1. MnPt<sub>2</sub>Cu<sub>5</sub> in Pbam, neutral Pt-on-Mn antisite (Pt<sub>Mn</sub>), periodic cell with 32 atoms: HSE near-Fermi-level density of states (DOS, window half-width ≈ 0.4 eV) 0.225 states/eV per atom, near-E<sub>F</sub> spin polarization -1.19 %, net spin magnetisation per cell 4.656 Bohr magnetons, largest local magnetic moment (spin contribution) 4.348 Bohr magnetons
2. Zr<sub>2</sub>Sn<sub>3</sub>S<sub>5</sub>Se<sub>5</sub> in P3m1: HSE06+D3(BJ) computed widest gap in the density of states around E<sub>F</sub> 1.164 eV, computed gap between the highest occupied and lowest unoccupied levels 1.164 eV
3. Hf<sub>2</sub>TiGe<sub>2</sub> in P4/mbm: HSE computed energy band gap 0.00 eV
4. Ruddlesden–Popper Sr<sub>3</sub>Ti<sub>2</sub>O<sub>7</sub>, Bi substitutional on Sr (Bi<sub>Sr</sub>) (12-fold site), sublattice concentration 1/6: GGA-PBEsol substitution energy 5.56 eV
5. CuHg2GaTe4 in I-42m, Pb substituting for Cu, 1 in 4: MS0 (remark: doubtful: it includes the strain energy of another functional's geometry) substitution energy 1.12 eV
6. Pd6ZnSi in I4/mmm, (100) surface, 8.1 Å film: GGA-PBEsol work function φ 4.96 eV
7. Fe<sub>3</sub>Ge in Cmcm: GGA-PBEsol near-Fermi-level density of states (DOS, window half-width ≈ 0.4 eV) 0.861 states/eV per atom, near-E<sub>F</sub> spin polarization -22.63 %, largest local magnetic moment (spin contribution) 2.080 Bohr magnetons; vs expt.: Fe3Ge (Pm-3m): ordered moment 2.2 μB (for Fe, magnetization and Mossbauer spectroscopy)
8. CuCdAlS<sub>3</sub> in Cm, neutral Cd vacancy (V<sub>Cd</sub>), periodic cell with 36 atoms: GGA-PBEsol (remark: doubtful: the moment doesn't fit the electron count, so bands are partly filled on this k-mesh) computed widest gap in the density of states around E<sub>F</sub> 1.091 eV, computed gap between the highest occupied and lowest unoccupied levels 0.000 eV
9. MoTlOI<sub>4</sub> in C2, 2D sheet, number of layers: 3: TASK (remark: not the ground state) conduction band minimum below the vacuum level 5.11 eV
10. Y<sub>2</sub>CS in P6<sub>3</sub>/mmc: r²SCAN average volume per atom 19.2 A^3/atom
11. MgLa2SiO6 in I4/m, Li substituting for Mg, 1 in 4: GGA-PBEsol (remark: doubtful: the moment doesn't fit the electron count, so bands are partly filled on this k-mesh) net spin magnetisation per cell 0.602 Bohr magnetons, largest local magnetic moment (spin contribution) 0.032 Bohr magnetons
12. HfTa<sub>2</sub>Se<sub>6</sub> in C2/m, 2D sheet, number of layers: 2: HSE06+D3(BJ) work function φ 4.98 eV